Simulation summary

Hf₃VMoC₅ [Cm] by PET-OMat-S (machine-learned potential) -> frequency of the lowest Γ-point optical mode (negative values denote imaginary frequencies) 120.6 cm⁻¹
AuCuZn₂ [Pmmn], -2.4% equibiaxial strain in (001) by PBEsol -> frequency of the lowest Γ-point optical mode (negative values denote imaginary frequencies) 63.32 cm⁻¹
LiScO₂ [R-3m] by SevenNet-l3i5+D3(BJ) (machine-learned potential) -> frequency of the lowest Γ-point optical mode (negative values denote imaginary frequencies) -163.0 cm⁻¹
TaCu₃ [P-6m2] by PBEsol -> frequency of the lowest Γ-point optical mode (negative values denote imaginary frequencies) 73.38 cm⁻¹
Sr3BiO6 [R-3] by MACE-MPA-0 (machine-learned potential) -> frequency of the lowest Γ-point optical mode (negative values denote imaginary frequencies) 88.52 cm⁻¹
Li5HF4 [R-3m] by SG4 -> frequency of the lowest Γ-point optical mode (negative values denote imaginary frequencies) 110.1 cm⁻¹, orientationally averaged electronic relative permittivity εr,∞ 2.377, isotropically averaged refractive index n(λ → ∞) 1.542, birefringence (ne − no) -0.052
NbMn4Co [F-43m] by PBEsol -> frequency of the lowest Γ-point optical mode (negative values denote imaginary frequencies) 143.5 cm⁻¹
In₈Sn₃ [C2/m] by PET-OMAD-S (machine-learned potential) -> frequency of the lowest Γ-point optical mode (negative values denote imaginary frequencies) 26.13 cm⁻¹
CrFe₂Cu [I4/mmm] by MACE-MPA-0 (machine-learned potential) -> frequency of the lowest Γ-point optical mode (negative values denote imaginary frequencies) 174.4 cm⁻¹
LaInGeN2O2 [P3m1] by PBEsol -> frequency of the lowest Γ-point optical mode (negative values denote imaginary frequencies) 76.22 cm⁻¹
TiFe2Al [P4/mmm], -0.75% biaxial strain in the (100) plane by vdW-DF2 -> frequency of the lowest Γ-point optical mode (negative values denote imaginary frequencies) 181.6 cm⁻¹
Ti₄Ge₃O [Cmmm] by HSE06 -> frequency of the lowest Γ-point optical mode (negative values denote imaginary frequencies) -57.96 cm⁻¹
LiSbSe₂ [R-3m] by PET-OMat-S (machine-learned potential) -> frequency of the lowest Γ-point optical mode (negative values denote imaginary frequencies) 24.74 cm⁻¹
CaAgBi₂ [P4/nmm] by PBEsol -> frequency of the lowest Γ-point optical mode (negative values denote imaginary frequencies) 29.35 cm⁻¹
vacancy-ordered double perovskite Rb2PtCl6 [Fm-3m] by PBEsol -> frequency of the lowest Γ-point optical mode (negative values denote imaginary frequencies) 44.53 cm⁻¹, orientationally averaged electronic relative permittivity εr,∞ 3.342, isotropically averaged refractive index n(λ → ∞) 1.828, birefringence (ne − no) 0.000; vs measured: refractive index = 1.817 (powder, at 589 nm, grain immersion in white light)
InAl3PSb3 [Pmm2] by r2SCAN -> frequency of the lowest Γ-point optical mode (negative values denote imaginary frequencies) 44.66 cm⁻¹